Simulation summary

| Crystal | Symmetry | Theory | Bulk modulus B [GPa] | observed |
|---|---|---|---|---|
| FeTiO3 (ferrous titanate) | Cc | r2SCAN+U | 178 | FeTiO3 (R-3): bulk modulus = 177 GPa (high-pressure X-ray diffraction) |
| MoIrSi | Pnma | DFT (r2SCAN) | 275 | - |
| FePt2Be | I4/mmm | DFT (r2SCAN) | 221 | - |
| hexagonal lithium zinc antimonide | - | DFT (r2SCAN) | 51 | - |